Calculated properties

PBE run on Ag1 Cl2 Cu1 (#156) finished: lowest zone-center optical phonon frequency (negative if imaginary) = 28.12 1/cm
HSE03 run on S1 Se1 W1, nanosheet finished: theoretical Eg^dir = 2.071 eV
MACE-MPA-0 (machine-learned potential) run on ordered Sc0.875Al0.125N (#12), +0.5% uniaxial strain along [010] finished: volume per atom = 11.2 Å³/atom
GW (G₀W₀@LDA) run on rhombohedral barium titanium oxide finished: theoretical E_gap = 3.94 eV; vs experiment: BaTiO3 (P4mm): band gap 3.2 eV (undoped)
MACE-MPA-0 (machine-learned potential) run on WMo (Ama2), -0.8% biaxial strain in the (010) plane finished: E_strain = 1.787 meV atom⁻¹, direction-averaged in-plane stress σip (positive for tension) = -2.293 GPa
LDA run on S6 Sn1 W2 (#156) finished: electronic DOS in a window of about ±0.2 eV centered on the Fermi energy = 0.155 states/eV per atom
r²SCAN run on Ge1 Sc2 Te4, nanosheet finished: ionization energy = 5.63 eV
MEAM (force field) run on Ti (P6/mmm), +3% biaxial strain in the (10-10) plane finished: E_strain = 15.59 meV atom⁻¹, direction-averaged in-plane stress σip (positive for tension) = 4.850 GPa
SCAN run on Al2 As4 B1 Ga1 (#8) (remark: doubtful: it includes the strain energy of another functional's geometry) finished: formation enthalpy = -0.11 eV per atom
PBEsol run on Bi1 Fe2 O6 Ti1 (#146), -1% biaxial strain in the (0001) plane finished: electronic DOS in a window of about ±0.2 eV centered on the Fermi energy = 0.776 states/eV per atom, degree of spin polarisation around EF = 14.82 %, maximum local spin moment = 3.532 μ_B, E_strain = 1.832 meV atom⁻¹, direction-averaged in-plane stress σip (positive for tension) = -2.514 GPa
PET-OMat-S (machine-learned potential) run on TiPt2PdSi4 (Pm) finished: volume per atom = 15.4 Å³/atom
PBE run on ordered In0.5Ga0.5P0.5As0.5 (#160) finished: lowest zone-center optical phonon frequency (negative if imaginary) = 55.52 1/cm
AM05 run on L12 Ni3Ge (Pm-3m), at 2 GPa (remark: without LO-TO splitting) finished: highest Γ-point phonon frequency = 328 1/cm
MACE-MPA-0 (machine-learned potential) run on Al1 Bi2 O6 Sc1 (#146) finished: lowest zone-center optical phonon frequency (negative if imaginary) = 104.0 1/cm
PBE run on ordered InP0.5As0.25Sb0.25 (#25) finished: formation enthalpy = -0.18 eV per atom
PBE run on In1 N3 Sc2 (#71), at 4 GPa finished: maximum distance from Sc to its first-shell neighbors = 2.280 Å, volumetric strain = -2.055 %
r²SCAN run on CrTaAs2Cl2 (P-6m2) (remark: doubtful: it includes the strain energy of another functional's geometry) finished: formation enthalpy = -0.39 eV per atom
SCAN run on Ge5 Pb3 Sn2 (#119) finished: theoretical E_gap = 0.00 eV
RPBE run on Cs2PdBr4 (P4/mmm) finished: volume per atom = 50.1 Å³/atom
GFN1-xTB (tight binding) run on elemental silver (Ag) finished: volume per atom = 18.9 Å³/atom; vs experiment: volume 17.05 Å³/atom (293 K, diffraction)
PBE run on ordered PbZr0.5Ti0.5O3 (#38) (remark: doubtful) finished: conduction-band effective mass = 0.32 m_e
r²SCAN run on Ag2 In3 (#12), at 2 GPa (remark: doubtful: the k-mesh, or the interpolation on it, may be too coarse) finished: electronic DOS in a window of about ±0.2 eV centered on the Fermi energy = 0.340 states/eV per atom
PBEsol run on Hf3 N8 Si3 (#5) finished: theoretical E_gap = 1.76 eV
rev-vdW-DF2 run on theophrastite (H2NiO2), started as P-3m1 finished: theoretical E_gap = 0.92 eV; vs experiment: band gap 3.5 eV (powder, UV-Vis diffuse reflectance edge)